DFT results

Pd$_{2}$Pt$_{2}$Co$_{3}$Mn in Pmmm was studied in DFT (PBEsol), where its ΔE$_{f}$ equals 0.0 eV/atom.
When unstrained NiO (Fm-3m) is measured, the volume is 9.12 Å³/atom (diffraction). Within MACE-MPA-0 (machine-learned potential), nickel(II) oxide in R$\bar{3}$m ((11$\bar{2}$0) plane strained biaxially by +1.2%) is found to have an average volume per atom of 10 Å3/atom.